{"compound": "W3MoSe3Te5", "space_group": "#6", "method": "r²SCAN", "remark": "doubtful: it includes the strain energy of another functional's geometry", "E_form [eV atom⁻¹]": -0.31}
{"compound": "LuScAl2O6", "space_group": "#44", "method": "SevenNet-l3i5 (machine-learned potential)", "remark": "without LO-TO splitting", "top zone-centre optical mode [cm^-1]": 729}
{"compound": "NbW3Si8", "space_group": "#12", "method": "GGA-PBE", "average volume per atom [Å³ per atom]": 13.9}
{"compound": "Mo", "space_group": "Im-3m", "system": "at 8 GPa", "method": "PET-OMat-S (machine-learned potential)", "average volume per atom [Å³ per atom]": 15.3, "observed": "Mo (Im-3m) at ambient pressure: volume 15.58 Å³/atom (diffraction)"}
{"compound": "anatase-type ZrO2", "space_group": "#141", "method": "DFT-LDA", "E_form [eV atom⁻¹]": -3.85, "observed": "ZrO2 (monoclinic, P21/c): formation enthalpy -258.1 kcal/mol"}
{"compound": "CaBi2", "space_group": "Cmcm", "method": "WC", "N(E) within ~0.2 eV of E_F [states/eV per atom]": 0.396}
{"compound": "FeCoPdNi", "space_group": "Pmmm", "method": "EAM (force field)", "average volume per atom [Å³ per atom]": 12.3}
{"compound": "GaAl4Sb5", "space_group": "Cm", "system": "-2.4% biaxial strain in the (100) plane", "method": "DFT-LDA", "hole conductivity effective mass (directional harmonic mean) [m_e]": 0.139}
{"compound": "Pb2SSe", "space_group": "#166", "method": "HSE", "calculated VBM–CBM gap [eV]": 0.94, "observed": "PbS0.5Se0.5 (alloy, Fm-3m): band gap 0.33 eV (300 K)"}
{"compound": "CuGaSeTe", "space_group": "#9", "system": "biaxially strained by +1% in the (100) plane", "method": "GGA-PBE", "average volume per atom [Å³ per atom]": 25.8}
{"compound": "CaCO3", "space_group": "Pnma", "system": "-1% uniaxial strain along [001]", "method": "GGA-PBE", "calculated E_g^dir [eV]": 4.736}
{"compound": "Co2NiCu", "space_group": "#160", "method": "WC", "N(E) within ~0.2 eV of E_F [states/eV per atom]": 0.865, "average band velocity magnitude at E_F [10⁵ m/s]": 3.292, "spin polarization near the Fermi level [%]": -59.10, "maximum atom-resolved spin moment [μ_B]": 1.645}